First-principles data

Task: estimate the PBE+rVV10L result for BAlN₂ in P3m1.
Answer: volume 8.3 Å³/atom

Q: What does PBE give for lithium bromide in Fm3̄m (lattice parameters set to LiCl values) (remark: without LO-TO splitting)?
A: The highest phonon wavenumber at q = 0 (without LO–TO splitting) is 268 cm⁻¹.
Experiment gives LiBr (NaCl structure, Fm-3m) a zone-centre TO phonon of 179 cm⁻¹ (film, 200 K, infrared transmission).

Q: What does rSCAN give for TaSi₅C₅Sn in P3m1 (remark: doubtful: it includes the strain energy of another functional's geometry)?
A: The heat of formation is 0.15 eV per atom.

Task: estimate the PET-OMAD-S (machine-learned potential) result for zinc-blende SiGe in F-43m (-1.5% biaxial strain in the (001) plane) (remark: without LO-TO splitting).
Answer: highest phonon wavenumber at q = 0 (without LO–TO splitting) 414 cm⁻¹
In the lab, Si0.5Ge0.5 (diamond-type random alloy, Fd-3m) shows a highest zone-centre phonon of 490 cm⁻¹ (film, 300 K, Raman scattering).

Task: estimate the PBE result for HfVO₄ in P2₁/c ([010] axis strained uniaxially by +1.6%) (remark: doubtful).
Answer: density of states within about 0.4 eV of the Fermi energy 0.415 states/eV per atom

Task: estimate the PET-OMAD-S (machine-learned potential) result for Ga₆AsSb₅ in Cm.
Answer: volume 27.5 Å³/atom

Q: What does r2SCAN+rVV10 give for Cr2SbTe in P-6m2?
A: The density of states within about 0.2 eV of the Fermi energy is 0.287 states/eV per atom, the ⟨v_F⟩ is 4.560 10⁵ m/s, the near-E_F spin polarization is 91.78 % and the max. atomic spin moment m_s is 3.654 μB.

Task: estimate the PBE result for Co2Pd in P-3m1.
Answer: volume 12.6 Å³/atom